[DFT-PBEsol] CaCd2Sb2 (P-3m1) (remark: without LO-TO splitting): top optical phonon = 173 cm-1
[PET-MAD-S 1.6 (machine-learned potential)] rhombohedral ordered K0.5Na0.5I (R-3m, #166), +3% biaxial strain parallel to (0001) (remark: without LO-TO splitting): top optical phonon = 141 cm-1
[DFT-PBEsol] tetragonal ZnNb (P4/mmm, #123) (remark: without LO-TO splitting): top optical phonon = 255 cm-1
[PET-MAD-S 1.6 (machine-learned potential)] tetragonal ordered Hf0.5Zr0.5C (P4/mmm, #123), uniaxially strained by -3.6% along [001], zero transverse strain (remark: without LO-TO splitting): top optical phonon = 614 cm-1
[DFT-PBE] 3C-SiC, uniaxially strained by +2% along [001], zero transverse strain (remark: without LO-TO splitting): top optical phonon = 759 cm-1; vs lab value: unstrained SiC (3C (zinc blende), F-43m): highest zone-centre phonon 797.5 cm⁻¹ (292 K, FTIR reflectance)
[DFT-PBEsol] tetragonal AlLa6Mg (P4/mmm, #123) (remark: without LO-TO splitting): top optical phonon = 188 cm-1
[DFT-PBEsol] NbRu (P4/mmm), +1% uniaxial strain along [110] (remark: without LO-TO splitting): top optical phonon = 160 cm-1
[DFT-PBE] B2 RuSc, uniaxially strained by -3.6% along [001], zero transverse strain (remark: without LO-TO splitting): top optical phonon = 224 cm-1
[DFT (LDA)] tetragonal GeO2 (I4_1/amd, #141) (remark: without LO-TO splitting): top optical phonon = 825 cm-1; vs lab value: GeO2 (rutile-type, P42/mnm): highest zone-centre phonon 873 cm⁻¹ (300 K, micro-Raman spectroscopy)
[DFT-PBE] MnP-type NiSi (Pnma), +2% biaxial strain in the (001) plane (remark: without LO-TO splitting): top optical phonon = 378 cm-1; vs lab value: NiSi (Pnma): highest zone-centre phonon 398 cm⁻¹ (film, Raman scattering at room temperature)
[EAM (force field)] monoclinic AgCu2Co (P2/m, #10) (remark: without LO-TO splitting): top optical phonon = 255 cm-1
[DFT-PBE] vacancy-ordered double perovskite SnRb2Br6 (remark: without LO-TO splitting): top optical phonon = 198 cm-1
[optB88-vdW] PtTe2, ultrathin sheet, biaxial in-plane strain ε = +1% (remark: without LO-TO splitting): top optical phonon = 171 cm-1
[DFT-PBE] rhombohedral GaSc2YN4 (R3m, #160) (remark: without LO-TO splitting): top optical phonon = 615 cm-1
[PBE+D3(BJ)] PbSnO2 (P4mm), +1% uniaxial strain along [001] (remark: without LO-TO splitting): top optical phonon = 430 cm-1
[DFT-PBEsol] MoS2, ultrathin sheet, fixed MoSe2 cell (remark: without LO-TO splitting): top optical phonon = 452 cm-1
[DFT-PBE] Ba2SrTi3O9 (Cmmm) (remark: without LO-TO splitting): top optical phonon = 713 cm-1
[PET-OMat-S (machine-learned potential)] hexagonal ordered Ga0.5Al0.5N (P-6m2, #187) (remark: without LO-TO splitting): top optical phonon = 656 cm-1
[MACE-MPA-0 (machine-learned potential)] rhombohedral ordered Sn0.5Ge0.5S (R-3m, #166) (remark: without LO-TO splitting): top optical phonon = 235 cm-1
[MACE-MPA-0+D3(BJ) (machine-learned potential)] low cristobalite (SiO2), sheared by +0.75% between the [110] and [001] axes (remark: without LO-TO splitting): top optical phonon = 1145 cm-1; vs lab value: unstrained SiO2 (P41212): highest zone-centre phonon 1196 cm⁻¹ (powder, infrared spectroscopy)
[MACE-MPA-0 (machine-learned potential)] tetragonal AlMnLa2O6 (P4/mmm, #123) (remark: without LO-TO splitting): top optical phonon = 581 cm-1
[DFT-PBEsol] tetragonal ordered CdSe0.5Te0.5 (P-4m2, #115) (remark: without LO-TO splitting): top optical phonon = 168 cm-1
[SevenNet-0 (machine-learned potential)] tetragonal SnTiPb2O6 (P4/mmm, #123) (remark: without LO-TO splitting): top optical phonon = 715 cm-1
[MACE-MPA-0 (machine-learned potential)] Ba2ZrSnO6 (P4/mmm) (remark: without LO-TO splitting): top optical phonon = 687 cm-1